| formula | space group | case | method | remark | result | experimental value |
|---|---|---|---|---|---|---|
| Cu6NbTi2 | No. 191 | at 4.5 GPa | rVV10 | - | theoretical electronic band gap 0.00 eV | - |
| C2F3N | No. 14 | at 1.5 GPa | evGW0@PBEsol | - | theoretical electronic band gap 12.12 eV | - |
| Ba2CuFeO3S | No. 129 | on the lattice of Sr2CuFeO3S | r2SCAN | - | density of states within about 0.4 eV of the Fermi energy 0.187 states/eV per atom; spin polarization near EF -71.93 %; largest local spin magnetic moment μ_spin 3.786 μB | - |
| hexagonal strontium nickelate | No. 194 | -1.5% uniaxial strain along [1-100] | HISS | - | theoretical electronic band gap 3.70 eV | - |
| CsUF6 (cesium hexafluorouranate(V)) | No. 148 | - | r2SCAN | - | heat of formation -3.76 eV/atom | formation enthalpy = -2739 kJ/mol (298.15 K, solution calorimetry) |
| ZrVPt2Se8 | P2/m | - | HSE06 | - | theoretical electronic band gap 0.00 eV | - |
| Ag6AuSc4Zn | No. 107 | - | PET-OMat-S (machine-learned potential) | - | frequency of the lowest Γ-point optical mode (negative values denote imaginary frequencies) 45.84 cm-1 | - |
| Ta2W3Ru4 | P-3m1 | - | LDA (VWN) | - | density of states within about 0.2 eV of the Fermi energy 1.128 states/eV per atom | - |
| InGaAl8As4Bi6 | Pm | - | WC | - | heat of formation -0.06 eV/atom | - |
| Hf3SSe3Te2 | P3m1 | - | N12-SX | - | theoretical electronic band gap 0.00 eV | - |
| Ba2Cu4S5SeSn2Te2 | No. 1 | - | M06-SX | - | theoretical lowest direct bandgap 1.980 eV | - |
| CrF6Pb | No. 87 | - | MACE-MPA-0 (machine-learned potential) | doubtful | C44 10.48 GPa; Hill-averaged Poisson ratio 0.235; longitudinal wave speed cL in a polycrystal 3.999 km s⁻¹; vt (polycrystal) 2.355 km s⁻¹; Debye temperature ΘD from the average sound velocity 282.8 K | - |
| Ba2MnO3 | No. 164 | at 16 GPa | SCAN | - | net magnetic moment μ 0.83 Bohr magnetons per atom | - |
| Cd3Hg2S5 | Imm2 | - | BEEF-vdW | - | heat of formation -0.43 eV/atom | - |
| O4Pb2V | No. 139 | - | r2SCAN | - | atomic volume 13.6 Å³/atom | - |
| Pb3S4Sn | No. 12 | C2/m order with 46% unlike pairs | SOGGA | - | total energy with respect to the C2/m configuration with 42% unlike-atom pairs 0.682 meV/atom | - |